Calculated properties

Q: What does hybrid DFT (HSE06) give for Li<sub>3</sub>SbS<sub>4</sub> (lithium thioantimonate) (P-43m)?
A: The calculated smallest direct gap is 2.521 eV.

Task: estimate the DFT (r2SCAN) result for Cu<sub>2</sub>Sn<sub>2</sub>AsBiSb<sub>2</sub> (C2).
Answer: volume 28.1 Å³/atom

Q: What does HSE03 give for AlZnCuBa (R3m)?
A: The density of states within about 0.2 eV of the Fermi level is 0.441 states/eV per atom and the mean Fermi velocity is 5.008 10⁵ m/s.

Q: What does r²SCAN+D3(BJ) give for Bi2Te3-type In2Te3 (R-3m) (+2.4% uniaxial strain along [0001])?
A: The density of states within about 0.2 eV of the Fermi level is 0.274 states/eV per atom, the energy relative to the unstrained cell is 1.315 meV/atom and the uniaxial stress, positive in tension is 0.546 GPa.

Q: What does hybrid DFT (HSE06) give for ordered Pt<sub>4</sub>PdZn<sub>0.5</sub>Hg<sub>0.5</sub> (I4/mmm)?
A: The density of states within about 0.4 eV of the Fermi level is 0.817 states/eV per atom.

Task: estimate the TPSS result for ordered Sn<sub>0.25</sub>Si<sub>0.25</sub>Ge<sub>0.5</sub> (Pmm2) (-1.6% uniaxial deformation along [100]).
Answer: volume 25.4 Å³/atom

Q: What does DFT (PBEsol) give for ZnMoO<sub>4</sub> (zinc molybdate) (I4<sub>1</sub>/a)?
A: The mean electron effective mass is 1.02 m_e.

Task: estimate the SCAN result for V<sub>2</sub>TiN (P4/nmm).
Answer: density of states within about 0.2 eV of the Fermi level 0.749 states/eV per atom

Task: estimate the DFT (PBEsol) result for Ag<sub>2</sub>GeSSe<sub>2</sub> (Cmc2<sub>1</sub>).
Answer: density of states within about 0.4 eV of the Fermi level 0.110 states/eV per atom, shear modulus (Hill average) 14.85 GPa, Young's modulus (Hill average) 40.81 GPa, Poisson's ratio (Hill average) 0.374, longitudinal speed of sound in a polycrystal 3.629 km/s and transverse speed of sound in a polycrystal 1.627 km/s

Task: estimate the DFT (PBEsol) result for Li<sub>2</sub>SiTe<sub>3</sub> (Cc).
Answer: static dielectric constant 9.5

Task: estimate the HISS result for ZrZnIn<sub>2</sub>N<sub>4</sub> (Pm).
Answer: volume 14.4 Å³/atom

Task: estimate the r²SCAN+rVV10 result for IrAsO<sub>4</sub> (I4<sub>1</sub>md).
Answer: net magnetic moment 0.01 μB/atom

Q: What does DFT (PBEsol) give for NaK<sub>2</sub>H<sub>2</sub>F (Cm) (-1.2% (001) biaxial strain)?
A: The energy relative to the unstrained cell is 0.799 meV/atom and the mean in-plane stress, positive in tension is -0.594 GPa.

Task: estimate the DFT (r2SCAN) result for CaIn2P2 (R-3m).
Answer: shear modulus (Hill average) 39.12 GPa, Young's modulus (Hill average) 96.48 GPa, elastic constant C11 121.8 GPa, elastic constant C12 29.19 GPa and elastic constant C13 31.73 GPa

Task: estimate the DFT (PBEsol) result for α-calcium fluoride (+1% uniaxial deformation along [110]) (remark: without LO-TO splitting).
Answer: highest zone-center phonon frequency 320 cm-1
When unstrained CaF2 (fluorite, Fm-3m) is measured, the highest zone-centre phonon is 323 cm⁻¹ (single crystal, 300 K, Raman spectroscopy).

Q: What does vdW-DF-cx give for TiGe<sub>3</sub>C<sub>4</sub> (R3m)?
A: The calculated band gap is 1.00 eV.

Task: estimate the CAM-B3LYP result for ZnBiAsO (R-3m).
Answer: calculated smallest direct gap 3.629 eV

Task: estimate the DFT (PBEsol) result for ZnSe (zinc selenide) (R3m) ((0001)-plane biaxial strain: +2%, cell clamped out of plane).
Answer: energy relative to the unstrained cell 8.262 meV/atom and mean in-plane stress, positive in tension 2.833 GPa

Task: estimate the PET-OMAD-S (machine-learned potential) result for Cs2PdH4 (P42/mnm).
Answer: volume 23.3 Å³/atom

Task: estimate the EAM (force field) result for Ti<sub>5</sub>W (R32).
Answer: shear modulus (Hill average) 41.60 GPa, Young's modulus (Hill average) 112.1 GPa, elastic constant C11 172.6 GPa, elastic constant C12 104.7 GPa, elastic constant C13 79.83 GPa and elastic constant C33 226.5 GPa

Q: What does hybrid DFT (HSE06) give for LiAlGe (F-43m)?
A: The calculated smallest direct gap is 2.128 eV.

Task: estimate the DFT (PBEsol) result for CaNbP2 (R-3m).
Answer: formation energy -0.99 eV/atom

Q: What does DFT (PBEsol) give for B<sub>4</sub>P<sub>2</sub>AsSb (R3m)?
A: The lowest optical phonon at the zone centre (negative if imaginary) is 95.48 cm⁻¹.

Task: estimate the PET-OMat-S (machine-learned potential) result for monoclinic nickel diphosphide (+3% (010) biaxial strain).
Answer: volume 15.6 Å³/atom
As measured, unstrained NiP2 (C2/c) has a volume of 14.50 Å³/atom (diffraction).